Computed values

crystal	symmetry	case	experimental value	theory	remark	result
rhombohedral SiBr3	R-3	at 2 GPa	-	rVV10	-	computed direct band gap 3.669 eV
triclinic NS2O	P-1	at 2 GPa	-	DFT (LDA)	-	computed direct band gap 2.149 eV
monoclinic RbTaSCl4	C2	-	-	HSE06+D3	-	computed direct band gap 3.870 eV
YVO4	P2/c	on the lattice of InVO4	YVO4 (I41/amd): optical gap 3.78 eV (at an unstated temperature, by optical absorption, on a single crystal)	DFT-HSE06	-	computed direct band gap 3.629 eV
cubic GaTaO4	F-43m	-	-	DFT-HSE06	-	computed direct band gap 6.391 eV; Hill shear modulus 19.71 GPa; Young's modulus (Voigt–Reuss–Hill average) 55.44 GPa; c11 114.7 GPa; c12 90.20 GPa; c44 27.14 GPa
rhombohedral MgPb2Sn2S5	R3m	-	-	DFT-r2SCAN	doubtful: the gap is so narrow that the bands may be crossed or inverted	computed direct band gap 0.432 eV
orthorhombic Na2S3	Fdd2	-	-	DFT-HSE06	-	computed direct band gap 2.986 eV
Al4AsSb3	Amm2	-	-	optB86b-vdW	-	computed direct band gap 0.460 eV
Cd3ZnS3Te	Pm	-	-	MN15-L	-	computed direct band gap 1.258 eV
rhombohedral Bi6WO12	R-3	shear strain of +3% between the [1-100] and [11-20] directions	-	DFT (LDA)	-	computed direct band gap 2.527 eV
trigonal HfSSe	P3m1	(0001) in-plane biaxial strain of -4.5%	-	evGW@r2SCAN	-	computed direct band gap 2.268 eV
rhombohedral B2AsSb	R3m	ε_[1-100] = +3%, uniaxial	-	HSE12s	-	computed direct band gap 1.639 eV
rhombohedral Cs2RbRhF6	R-3	shear strain of +0.75% between the [11-20] and [0001] directions	-	DFT-HSE06	-	computed direct band gap 4.732 eV
triclinic MgZn2In2Se6	P1	(100) plane strained biaxially by +2%, remaining dimensions unchanged	-	DFT-r2SCAN	-	computed direct band gap 1.410 eV
trigonal In5AlAs6	P3m1	-	-	DFT-HSE06	-	computed direct band gap 0.698 eV
trigonal CsRbSeF6	P3m1	-	-	DFT-HSE06	-	computed direct band gap 6.158 eV; Hill shear modulus 6.53 GPa; Young's modulus (Voigt–Reuss–Hill average) 17.67 GPa; ν (Hill average) 0.353; speed of sound (longitudinal, polycrystalline) 2.655 km s⁻¹; polycrystalline shear wave velocity 1.266 km s⁻¹